Simulation summary

Compound & Space group & Case & measured & Method & Volume [Å³ per atom] \\
\hline
Hf3 N4 Ti1 & Pm-3m & (111) in-plane biaxial strain of +1% & - & SevenNet-0 (machine-learned potential) & 11.4 \\
Cd1 Ge1 Te4 Tl2 & I-42m & - & volume = 31.08 Å³/atom (175 K, diffraction) & DFT-r2SCAN & 32.6 \\
As2 Cd1 O6 & P-31m & - & volume = 10.91 Å³/atom (293 K, diffraction) & DFT-PBEsol & 11.2 \\
Hf4AuAgAl6 & C2/m & - & - & DFT-PBEsol & 17.1 \\